| compound | space group | functional | remark | volume [Å³ per atom] | measured |
|---|---|---|---|---|---|
| tetragonal ZrTi<sub>3</sub>Nb<sub>2</sub>Sb<sub>2</sub> | I4mm | r²SCAN+SOC | - | 18.9 | - |
| tetragonal Y<sub>2</sub>Ni<sub>3</sub>InGe<sub>4</sub> | P-4m2 | r²SCAN+rVV10 | - | 16.9 | - |
| monoclinic Ba<sub>2</sub>LaO<sub>3</sub> | C2/m | r2SCAN | - | 19.5 | - |
| orthorhombic tungsten triselenide (WSe<sub>3</sub>) | Cmcm | rVV10 | - | 25.8 | - |
| trigonal SnPb<sub>2</sub>P<sub>2</sub>Se<sub>6</sub> | P3 | r2SCAN | - | 28.5 | - |
| tetragonal CrSnO<sub>4</sub> | I-4m2 | PBEsol | - | 12.1 | - |
| hexagonal BaSrRu<sub>2</sub>O<sub>6</sub> | P6<sub>3</sub>/mmc | SevenNet-l3i5 (machine-learned potential) | - | 13.6 | - |
| orthorhombic Si<sub>2</sub>Se | Cmcm | rVV10 | - | 23.4 | - |
| cubic In<sub>6</sub>Al<sub>2</sub>PtO<sub>8</sub> | Fm-3m | PBEsol | - | 14.5 | - |
| tetragonal WMo<sub>2</sub>Cr | P4/mmm | SevenNet-0 (machine-learned potential) | - | 15.0 | - |
| monoclinic Na<sub>2</sub>ThAg<sub>2</sub>Se<sub>4</sub> | C2/m | SevenNet-0 (machine-learned potential) | - | 25.8 | - |
| tetragonal Cu<sub>8</sub>Si | I4/mmm | PET-OMat-S (machine-learned potential) | - | 11.9 | - |
| monoclinic GaScInN<sub>3</sub> | Cc | PBEsol | doubtful: it relaxed to a cell whose proportions differ from the given one's by over 8% | 13.6 | - |
| trigonal barium hydride nitride (Ba<sub>2</sub>NH) | P-3m1 | PBEsol | - | 21.9 | Ba2NH (R-3m): volume = 23.97 Å³/atom (293 K, diffraction) |
| orthorhombic AgHS | Ama2 | PBEsol | doubtful: it relaxed to a cell whose proportions differ from the given one's by over 8% | 16.6 | - |
| DyPtSb | F-43m | r2SCAN | - | 23.9 | - |